formula & symmetry & system & theory & remark & result & observed \\
\hline
WC-type NbN & P-6m2 & +1% uniaxial strain along [1-100] & PBEsol & - & V/N 11 Å3/atom & unstrained NbN (P-6m2): volume 10.44 Å³/atom (diffraction) \\
LiCuCl2 & R-3m & at 6 GPa & r2SCAN & - & V/N 15 Å3/atom & - \\
orthorhombic Ge$_{6}$Ti$_{9}$Zr & Amm2 & pressurized to 3 GPa & PBE & - & V/N 16 Å3/atom & - \\
orthorhombic GeSiTi & F222 & +1% isotropic strain within the (001) plane & MACE-MPA-0 (machine-learned potential) & - & V/N 15 Å3/atom & - \\
WO3 & Pm-3m & +1% biaxial strain in the (001) plane, other dimensions held & r2SCAN & doubtful & m$_{h}$* (harmonic average over directions) 1.688 m_e & - \\
Hf2CN & R-3m & - & vdW-DF2 & - & V/N 13 Å3/atom & - \\
trigonal lanthanum silver oxysulfide & P3m1 & +1.6% isotropic strain within the (0001) plane & PBE & - & V/N 23 Å3/atom & unstrained LaAgOS (P4/nmm): volume 18.53 Å³/atom (diffraction) \\
Bi4MnO8 & P63mc & - & r2SCAN & - & largest local magnetic moment (spin contribution) 4.270 Bohr magnetons & - \\
monoclinic GeSi & Cm & shear strain of +0.75% between the [001] and [010] directions & PBEsol & - & calculated energy band gap 0.4 eV & Si0.5Ge0.5 (alloy, amorphous): optical gap 1.45 eV (film, hydrogenated a-Si,Ge:H, about 50 at.% Ge, glow discharge, Tauc plot) \\
cubic AgAlCs$_{2}$F$_{6}$ & Fm$\bar{3}$m & - & PBEsol & - & static relative permittivity 8 & - \\
tetragonal aluminium antimonide & I$\bar{4}$m2 & - & r2SCAN & - & V/N 23 Å3/atom & AlSb (F-43m): volume 28.86 Å³/atom (diffraction) \\
monoclinic Cr$_{3}$STi$_{3}$ & Cm & +2.4% isotropic strain within the (010) plane & LDA & - & cell parameter a 4.960 Å; b-axis lattice constant 7.477 Å; c-axis lattice parameter 5.114 Å; density 5.815 g/cm3; mean nearest-neighbour (NN) spacing 2.299 Å; shortest bond length from Ti to its first coordination sphere 2.385 Å & - \\
trigonal AgCl$_{2}$Na & P$\bar{3}$m1 & - & LDA & - & V/N 20 Å3/atom & - \\
AlB2N3 & P3m1 & - & PBEsol & - & static relative permittivity 9 & - \\
monoclinic C$_{5}$HfNb$_{2}$Ta$_{2}$ & Cm & - & PET-OMAD-S (machine-learned potential) & - & lowest zone-centre optic mode frequency (negative when imaginary) 109.9 1/cm & - \\
trigonal Ga$_{4}$Se$_{3}$Te & P3m1 & - & PBE & - & electron band mass 0.09 m_e & - \\
tetragonal CNTaV & P4/mmm & - & PET-OMat-S (machine-learned potential) & - & V/N 10 Å3/atom & - \\
CsCl-type RuSi & Pm-3m & at 3 GPa & PBE & - & cell parameter a 2.928 Å; density 8.542 g/cm3; mean nearest-neighbour (NN) spacing 2.536 Å; shortest bond length from Si to its first coordination sphere 2.536 Å; maximum distance from Si to its first-shell neighbors 2.536 Å; volume change -1.150 % & RuSi (α, CsCl type, Pm-3m) at ambient pressure: a = 2.9 Å; RuSi (β, B2, Pm-3m) at ambient pressure: density 8.5 g/cm³ \\
ZrZnP & P-62m & +1.2% uniaxial strain along [0001] & PBEsol & - & V/N 16 Å3/atom & - \\
Na2La2Zr3O10 & I4/mmm & - & r2SCAN & - & electron band mass 1.19 m_e & - \\
Cd8Se2Te3S3 & Pm & - & PBE & - & electron band mass 0.06 m_e & - \\
Zr2FeB2 & P4/mbm & +1.2% shear strain between [001] and [100] & PBE & - & DOS within ~0.2 eV of E$_{F}$ 0.363 states/eV per atom; spin polarization around the Fermi energy 1.34 %; largest local magnetic moment (spin contribution) 0.489 Bohr magnetons; ΔE vs. the undeformed cell 0.923 meV atom⁻¹; stress in shear 1.942 GPa & - \\
ilmenite-type ZnSiO3 & R-3 & +1.5% uniaxial strain along [1-100] & PBE & - & c-axis lattice parameter 13.97 Å; density 5.005 g/cm3; mean nearest-neighbour (NN) spacing 1.832 Å; shortest bond length from Zn to its first coordination sphere 1.980 Å; maximum distance from Zn to its first-shell neighbors 2.003 Å; mean transverse strain ε$_{trans}$ -0.392 % & unstrained ZnSiO3 (ilmenite, R-3): a = 4.746, c = 13.757 Å, density 5.253 g/cm³ (X-ray density, powder X-ray diffraction) \\
AlB2-type TaB2 & P6/mmm & - & LAK & - & DOS within ~0.2 eV of E$_{F}$ 0.336 states/eV per atom; mean carrier speed at the Fermi energy 8.846 10⁵ m/s & - \\